double perovskite TaAlSr₂O₆ (Fm3̄m), antimony replacing aluminum, 1 in 4 by DFT (LDA) → computed largest Eg near the Fermi energy 1.787 eV, computed energy gap between occupied and unoccupied states 1.787 eV
TlBr (P6₃/mmc), zinc replacing thallium, 1 in 18 by DFT-HSE06 → computed largest Eg near the Fermi energy 1.459 eV, computed energy gap between occupied and unoccupied states 0.957 eV, net magnetic moment of the simulation cell (spin only) 1 μB, maximum local spin moment 0.190 μB [experimental value: undoped TlBr (Pm-3m): band gap = 2.7 eV]
ordered In₀.₆₂₅Ga₀.₃₇₅P₀.₅As₀.₅ (Cm), neutral gallium-on-indium antisite (site 2 of 5), 32-atom cell by evGW@r²SCAN → computed largest Eg near the Fermi energy 1.072 eV, computed energy gap between occupied and unoccupied states 1.072 eV
C40 CrSi₂ (P6₂22) by DFT-r2SCAN → computed largest Eg near the Fermi energy 0.574 eV, computed energy gap between occupied and unoccupied states 0.574 eV [experimental value: band gap = 0.4 eV (hexagonal C40, quoted from earlier experiments)]
w-BN, chromium replacing boron, 1 in 24 by DFT-HSE06 (remark: doubtful) → computed largest Eg near the Fermi energy 2.156 eV [experimental value: undoped BN (hexagonal, P63/mmc): band gap = 6.5 eV (approximate value)]
delafossite AlCuO₂ (R3̄m), hydrogen replacing oxygen, 1 in 14 by r²SCAN+D3(BJ)-ATM → computed largest Eg near the Fermi energy 1.496 eV, computed energy gap between occupied and unoccupied states 0.140 eV
ordered In₀.₂₅Ga₀.₇₅P₀.₅As₀.₅ (Amm2), sulfur replacing arsenic, 1 in 8 by r²SCAN+D3(BJ) → computed largest Eg near the Fermi energy 0.933 eV, computed energy gap between occupied and unoccupied states 0.000 eV
LiNbO3-type TiZnO₃ by DD-RSH-CAM → computed largest Eg near the Fermi energy 5.888 eV, computed energy gap between occupied and unoccupied states 5.888 eV [experimental value: TiZnO3 (R-3): band gap = 3.1 eV]
Nb₃NaO₈ (Pmmn) by DFT-HSE06 → computed largest Eg near the Fermi energy 4.224 eV, computed energy gap between occupied and unoccupied states 4.224 eV
Ni₂GeO₄ (I4₁/amd) by DFT-HSE06 → computed largest Eg near the Fermi energy 3.750 eV, computed energy gap between occupied and unoccupied states 3.750 eV, maximum local spin moment 1.710 μB [experimental value: Ni2GeO4 (cubic, Fd-3m): ordered moment = 2.2 μB (for Ni, 4.2 K)]
scheelite-type WBaO₄ (I4₁/a), silver replacing tungsten, 1 in 4 by HISS (remark: doubtful) → computed largest Eg near the Fermi energy 2.619 eV
InMgCl₃ (Pm3̄m), neutral chlorine-on-indium antisite, 40-atom cell by DFT-PBEsol (remark: doubtful: the moment doesn't fit the electron count, so bands are partly filled on this k-mesh) → computed largest Eg near the Fermi energy 3.355 eV, computed energy gap between occupied and unoccupied states 0.000 eV